Simulation summary

DFT-PBE run on monoclinic RbAgHfTe3(010) surface (P2_1/m, #11), 8.3-Å-thick slab finished: E_vac − E_CBM = 3.43 eV
PET-MAD-S 1.6 (machine-learned potential) run on half-Heusler LuPtBi (F-43m, #216), neutral missing Lu atom, 24-atom cell, chemical potentials of the pure elements finished: E_f = 3.68 eV
DFT-PBEsol run on MgO (Fm-3m), neutral Mg vacancy, 32-atom cell finished: calculated widest band gap in the vicinity of the Fermi level = 4.497 eV, calculated HOMO-LUMO gap = 0.000 eV; vs experiment: undoped MgO (Fm-3m): band gap 7.8 eV
DFT-PBE run on hexagonal LaGa2(11-20) surface (P6/mmm, #191), 10.7-Å-thick slab (remark: doubtful: it includes the strain energy of another functional's geometry) finished: surface energy γ = 1.16 J/m^2
optB88-vdW run on orthorhombic NaCdSb (Pnma, #62), neutral missing Na atom, 24-atom cell, chemical potentials of the pure elements (remark: doubtful: it includes the strain energy of another functional's geometry) finished: E_f = 1.38 eV
DFT-PBEsol run on Si3Ge (Cc) finished: atomic volume = 18.7 A^3/atom
DFT-PBE run on tetragonal LaSi2TaO8 (I-4m2, #119) (remark: doubtful) finished: direction-averaged hole mass mh (harmonic mean) = 1.288 m0
DFT-PBE run on rhombohedral ordered LiCd0.5Zn0.5P(11-20) surface (R3m, #160), 6.3-Å-thick slab finished: avg. NN distance rNN = 2.484 Å, height difference between the highest and lowest nuclei in the film = 4.583 Å, shortest nearest-neighbor distance = 2.381 Å
DFT-PBEsol run on tetragonal ordered Zn0.5Cd0.5Te(110) surface (I-42d, #122), 8.9-Å-thick slab finished: avg. NN distance rNN = 2.645 Å, height difference between the highest and lowest nuclei in the film = 7.336 Å, shortest nearest-neighbor distance = 2.580 Å
PET-OMat-S (machine-learned potential) run on CuPt-ordered In2PAs (R3m), (11-20) surface, 6.4 Å film finished: surface energy γ = 0.53 J/m^2
DFT-r2SCAN run on Mg4AlSb (R-3m), Ag substituting for Mg (10-fold site), 1 in 16 (remark: doubtful: it includes the strain energy of another functional's geometry) finished: substitution energy = -0.03 eV
AM05 run on monoclinic Ge3STe2 (Cm, #8) finished: me* = 0.18 m0
r²SCAN+D3(BJ) run on BiInSe3 (C2/m), sheet, 1 layer finished: E_vac − E_CBM = 5.10 eV
DFT-r2SCAN run on δ3-molybdenum mononitride, vanadium dopant on a Mo site (site 2 of 2), substituted fraction x = 1/16 finished: substitution energy = -1.34 eV
DFT-HSE06 run on CoNiBr4 (C2/m), sheet, 2 layers finished: highest spin magnetic moment among all atomic sites = 2.617 μB
EAM (force field) run on Fe4CoNi3Al8 (Pm-3m) finished: K0 = 101 GPa